First-principles data

1. BiCu3 (Fm-3m, no. 225): PBE (remark: without LO-TO splitting) maximum zone-center phonon frequency (no LO-TO splitting) 121 cm-1
2. ordered Mg0.75Zn0.25O (Cmmm, no. 65), -3% biaxial strain parallel to (001): PBEsol (remark: without LO-TO splitting) maximum zone-center phonon frequency (no LO-TO splitting) 591 cm-1
3. Zn2CdO3 (P63mc, no. 186), +1.6% [0001] uniaxial strain: r²SCAN (remark: without LO-TO splitting) maximum zone-center phonon frequency (no LO-TO splitting) 581 cm-1
4. cubic dilithium sulfide, +2% biaxial strain parallel to (001): PBEsol (remark: without LO-TO splitting) maximum zone-center phonon frequency (no LO-TO splitting) 389 cm-1 [measured: unstrained Li2S (Fm-3m): highest zone-centre phonon = 373 cm⁻¹ (powder, Raman spectroscopy)]
5. TiBi2MgO6 (R-3, no. 148): MACE-MPA-0 (machine-learned potential) (remark: without LO-TO splitting) maximum zone-center phonon frequency (no LO-TO splitting) 658 cm-1
6. NbHf2GeO8 (C2/m, no. 12): SevenNet-0 (machine-learned potential) (remark: without LO-TO splitting) maximum zone-center phonon frequency (no LO-TO splitting) 616 cm-1
7. MgSi2 (P-3m1): PBEsol (remark: without LO-TO splitting) maximum zone-center phonon frequency (no LO-TO splitting) 438 cm-1
8. H2MnO2, two-dimensional structure: r²SCAN (remark: without LO-TO splitting) maximum zone-center phonon frequency (no LO-TO splitting) 3843 cm-1
9. BiMgCs (P4/nmm, no. 129): PET-OMAD-S (machine-learned potential) (remark: without LO-TO splitting) maximum zone-center phonon frequency (no LO-TO splitting) 229 cm-1
10. Si3C5 (P-43m, no. 215), -0.75% biaxial strain parallel to (001): PBE (remark: without LO-TO splitting) maximum zone-center phonon frequency (no LO-TO splitting) 895 cm-1
11. ordered TiNCl0.5Br0.5 (Pmm2, no. 25), -0.75% biaxial strain parallel to (001): LDA (remark: without LO-TO splitting) maximum zone-center phonon frequency (no LO-TO splitting) 696 cm-1
12. BeBrCl (Pbam, no. 55): PBE+D3(BJ) (remark: without LO-TO splitting) maximum zone-center phonon frequency (no LO-TO splitting) 654 cm-1
13. ordered Zn0.5Hg0.5S0.5Se0.5 (R3m, no. 160), fixed CdHgSSe cell: MACE-MPA-0 (machine-learned potential) (remark: without LO-TO splitting) maximum zone-center phonon frequency (no LO-TO splitting) 225 cm-1
14. Na3ClI2 (P-3m1): LDA (remark: without LO-TO splitting) maximum zone-center phonon frequency (no LO-TO splitting) 212 cm-1
15. CuBa2TeSe6 (I4/m, no. 87): PET-OMat-S (machine-learned potential) (remark: without LO-TO splitting) maximum zone-center phonon frequency (no LO-TO splitting) 202 cm-1
16. TiTaN (P31m, no. 157): PET-OMAD-S (machine-learned potential) (remark: without LO-TO splitting) maximum zone-center phonon frequency (no LO-TO splitting) 596 cm-1
17. InCuAuLi (F-43m, no. 216): PET-OMat-S (machine-learned potential) (remark: without LO-TO splitting) maximum zone-center phonon frequency (no LO-TO splitting) 347 cm-1
18. wurtzite AlP (P63mc): PBE (remark: without LO-TO splitting) maximum zone-center phonon frequency (no LO-TO splitting) 427 cm-1
19. BiNa3Se4 (I-43m, no. 217): PBEsol (remark: without LO-TO splitting) maximum zone-center phonon frequency (no LO-TO splitting) 206 cm-1
20. Sn2CGe (P-4m2), at 3 GPa: LDA (remark: without LO-TO splitting) maximum zone-center phonon frequency (no LO-TO splitting) 510 cm-1
21. B2 ruthenium monoaluminide (Pm-3m, no. 221), under 4 GPa: SCAN (remark: without LO-TO splitting) maximum zone-center phonon frequency (no LO-TO splitting) 348 cm-1
22. CuMgP (Pnma, no. 62), +2% biaxial strain parallel to (100): PBEsol (remark: without LO-TO splitting) maximum zone-center phonon frequency (no LO-TO splitting) 329 cm-1
23. Zr3GeSn2 (Cm, no. 8): MACE-MPA-0 (machine-learned potential) (remark: without LO-TO splitting) maximum zone-center phonon frequency (no LO-TO splitting) 221 cm-1
24. cubic diamond (carbon), +1.2% biaxial strain parallel to (001): PBEsol (remark: without LO-TO splitting) maximum zone-center phonon frequency (no LO-TO splitting) 1290 cm-1 [measured: unstrained C (diamond, Fd-3m): highest zone-centre phonon = 1332 cm⁻¹ (single crystal, T2g, Raman)]
25. Al2Ru4NbTi (P4/mmm, no. 123): PBEsol (remark: without LO-TO splitting) maximum zone-center phonon frequency (no LO-TO splitting) 367 cm-1
26. InLa3Si (Pm-3m, no. 221): PBEsol (remark: without LO-TO splitting) maximum zone-center phonon frequency (no LO-TO splitting) 293 cm-1
27. SiCl3 (C2/m), +2.25% shear strain between [010] and [100]: r2SCAN+D3(BJ) (remark: without LO-TO splitting) maximum zone-center phonon frequency (no LO-TO splitting) 621 cm-1
28. rock-salt lithium chloride (Fm-3m, no. 225): PBE (remark: without LO-TO splitting) maximum zone-center phonon frequency (no LO-TO splitting) 178 cm-1 [measured: LiCl (Fm-3m): highest zone-centre phonon = 201 cm⁻¹ (film, far-infrared transmission)]
29. ordered Ge0.25Si0.75O2 (Cmmm, no. 65): PET-OMat-S (machine-learned potential) (remark: without LO-TO splitting) maximum zone-center phonon frequency (no LO-TO splitting) 873 cm-1
30. RuVSi (P-62m, no. 189): PET-OMat-S (machine-learned potential) (remark: without LO-TO splitting) maximum zone-center phonon frequency (no LO-TO splitting) 472 cm-1
31. titanium(IV) oxide (P42/nmc, no. 137), fixed HfO2 cell: r²SCAN (remark: without LO-TO splitting) maximum zone-center phonon frequency (no LO-TO splitting) 588 cm-1 [measured: unstrained TiO2 (P42/mnm): highest zone-centre phonon = 828 cm⁻¹ (300 K, polarised Raman)]
32. C15 ScAl2 (Fd-3m): PBEsol (remark: without LO-TO splitting) maximum zone-center phonon frequency (no LO-TO splitting) 474 cm-1